Computed values

r²SCAN run on monoclinic Al4P3Sb [Cm], +1.2% shear, axes [010] and [001] (remark: doubtful) finished: electron band mass = 0.33 m0
GW (G0W0 from PBE) run on 2H-SiC [P63mc] finished: calculated E_gap = 3.1 eV [observed: band gap 3.2 eV (2H)]
PET-OMat-S (machine-learned potential) run on monoclinic AlGa5P6 [Cm] finished: volume = 21 Å^3/atom
PET-MAD-S 1.6 (machine-learned potential) run on B2 HfRu finished: compression modulus = 152 GPa
GGA-PBE run on rhombohedral Co3IrSi4 [R3] finished: cell parameter a = 6.404 Å, unit-cell edge length c = 7.860 Å, volumetric mass density = 8.590 g/cm^3, mean nearest-neighbour (NN) spacing = 2.345 Å, shortest bond length from Si to its first coordination sphere = 2.319 Å, first-shell Si bond distance (max.) = 2.931 Å
MS2 run on cubic ZrBaO3 finished: calculated E_gap = 3.4 eV [observed: band gap 5.1 eV (powder, UV-vis diffuse reflectance)]
GGA-PBE run on monoclinic InSc5N6 [P2/m], (001) plane strained biaxially by +2.4%, remaining dimensions unchanged finished: electron band mass = 0.30 m0
GGA-PBEsol run on SnSi3O8 [P2/m], -1.5% uniaxial strain along [001] finished: static dielectric constant = 12
PBE+D3(BJ) run on monoclinic VCrS4 [P2/m] finished: net magnetic moment μ = 0.0 μB per atom
SevenNet-0 (machine-learned potential) run on tetragonal Al2CoMn [P4/mmm] finished: volume = 12 Å^3/atom
PBEsol+D3 run on tetragonal In2ZnSe4 [I-4] finished: calculated E_gap = 0.9 eV [observed: band gap 1.82 eV (defect chalcopyrite, photoelectric)]
SevenNet-0 (machine-learned potential) run on Cs2Se [Fdd2] finished: ΔHf = -1.0 eV/atom
GGA-PBEsol run on tetragonal BiTh2N2 [I4/mmm] finished: compression modulus = 75 GPa
TPSS run on rhombohedral Cd2SSe [R-3m] finished: ΔHf = -0.5 eV/atom
PET-OMat-S (machine-learned potential) run on rhombohedral NiPdPtFe [R3m] finished: minimum optical phonon frequency ω_min at the Γ point (imaginary modes negative) = 61.38 1/cm
GGA-PBE run on cubic Laves phase Cr2Hf finished: volumetric mass density = 10.52 g/cm^3, mean nearest-neighbour (NN) spacing = 2.652 Å, cell parameter a = 7.092 Å, average Cr-site bond length (6 nearest neighbors) = 2.507 Å [observed: a = 7.14 Å; Cr2Hf (C14, P63/mmc): density 10.2 g/cm³]